DFT-r2SCAN run on RbAuSe (rubidium gold selenide) (space group Pmma) finished: average volume per atom = 34.8 Å^3/atom; vs measured: RbAuSe (Cmcm): volume 31.76 Å³/atom (diffraction)
DFT-r2SCAN run on RuIrGaGe2 (ruthenium iridium gallium germanide) (space group P-4c2) finished: average volume per atom = 15.4 Å^3/atom
r2SCAN+rVV10 run on La2BiO2 (space group I4/mmm) finished: average volume per atom = 23.3 Å^3/atom
DFT-r2SCAN run on Li2Mn4CdAs4 (space group Pmm2) finished: average volume per atom = 20.6 Å^3/atom